First-principles data

Task: estimate the HSE06 hybrid DFT result for MnB$_{2}$GeO$_{6}$ [R$\bar{3}$, No. 148] (AFM stacking of FM (0001) layers).
Answer: volume 9.2 Å³ per atom

Q: What does MACE-MPA-0 (machine-learned potential) give for GaPbIO$_{6}$ [P312, No. 149]?
A: The volume is 14.6 Å³ per atom.

Task: estimate the r2SCAN meta-GGA result for PbGeSeO$_{6}$ [P312, No. 149] (uniaxial strain ε = +0.75% along [0001]).
Answer: volume 12.9 Å³ per atom

Q: What does MACE-MPA-0 (machine-learned potential) give for CsErO$_{2}$ [R$\bar{3}$m, No. 166]?
A: The volume is 18.5 Å³ per atom.

Task: estimate the PET-MAD-S 1.6 (machine-learned potential) result for Ag2SbAsSe4 [Imma].
Answer: volume 22.7 Å³ per atom

Q: What does r2SCAN meta-GGA give for Nb$_{5}$WC$_{3}$N$_{3}$ [P3m1, No. 156] ((10$\bar{1}$0) biaxial strain, ε = -1.5%)?
A: The volume is 10.8 Å³ per atom.

Q: What does DFT (PBEsol) give for Na$_{2}$MoF$_{6}$ [P$\bar{3}$1m, No. 162]?
A: The volume is 13.6 Å³ per atom.

Task: estimate the PET-OMAD-S (machine-learned potential) result for Y$_{5}$ScNi$_{2}$Zn$_{4}$ [C2/m, No. 12] ((001) biaxial strain, ε = +3%).
Answer: volume 20.8 Å³ per atom

Measurements on BaAuSn3 (I4mm) find a volume of 27.75 Å³/atom (293 K, diffraction).
Q: What does DFT (PBEsol) give for BaAuSn$_{3}$ [I4mm, No. 107]?
A: The volume is 27.7 Å³ per atom.

Q: What does DFT (PBEsol) give for Na$_{2}$MnSnO$_{4}$ [P2/m, No. 10] (spin-restricted)?
A: The volume is 11.2 Å³ per atom.

Task: estimate the HSE06 hybrid DFT result for PbNiC2O6 [R-3m].
Answer: volume 11.7 Å³ per atom

Measurements on C12H12N2Te2 (P-1) at ambient pressure find a volume of 11.63 Å³/atom (93 K, diffraction).
Task: estimate the r2SCAN+D3(BJ) result for C$_{12}$H$_{12}$N$_{2}$Te$_{2}$ [P$\bar{1}$, No. 2] (external pressure of 2 GPa).
Answer: volume 10.0 Å³ per atom